Simulation summary

GGA-PBEsol predicts that Na2PbHgCl6 [R3] (-1.5% uniaxial strain along [1-100]) (remark: without LO-TO splitting) has a highest Γ-point phonon frequency of 239 1/cm.

EAM (force field) predicts that Ti3Cu [Immm] (remark: without LO-TO splitting) has a highest Γ-point phonon frequency of 318 1/cm.

Vashishta (force field) gives InP (-1% biaxial strain in the (110) plane) (remark: without LO-TO splitting) a highest Γ-point phonon frequency of 331 1/cm. In experiments on unstrained InP (zinc blende (B3), F-43m), the highest zone-centre phonon is 306.9 cm⁻¹ (confocal micro-Raman).

PET-OMAD-S (machine-learned potential) predicts that Hf2PdPt3 [P4mm] (remark: without LO-TO splitting) has a highest Γ-point phonon frequency of 174 1/cm.

PBE0+SOC gives LiInTe2 [P-3m1] (at 2 GPa) (remark: without LO-TO splitting) a highest Γ-point phonon frequency of 265 1/cm.

r2SCAN+D3(BJ) predicts that Nb3Te2 [I4/mmm] (+2% biaxial strain in the (001) plane, other dimensions held) (remark: without LO-TO splitting) has a highest Γ-point phonon frequency of 268 1/cm.

rVV10 predicts that SiF4 [I-43m] (at 6 GPa) (remark: without LO-TO splitting) has a highest Γ-point phonon frequency of 934 1/cm.

r2SCAN meta-GGA gives As4SiS8 [F-43m] (at 2 GPa) (remark: without LO-TO splitting) a highest Γ-point phonon frequency of 487 1/cm.

GGA-PBEsol gives VPtO4 [I41md] (remark: not the ground state; without LO-TO splitting) a highest Γ-point phonon frequency of 712 1/cm.

DFT-LDA predicts that L10 CoPt (remark: without LO-TO splitting) has a highest Γ-point phonon frequency of 234 1/cm.

PET-OMAD-S (machine-learned potential) predicts that TaNbMo2 [P4/mmm] (remark: without LO-TO splitting) has a highest Γ-point phonon frequency of 244 1/cm.

GGA-PBEsol gives In3Al2As3P2 [R3m] (remark: without LO-TO splitting) a highest Γ-point phonon frequency of 417 1/cm.